First-principles data

When V2Ni3O8 (Cmce) is measured, the bulk modulus is 143 GPa (powder, high-pressure X-ray diffraction to 7.6 GPa). AM05 predicts that kagome-staircase V$_2$Ni$_3$O$_8$ has a bulk modulus of 144 GPa.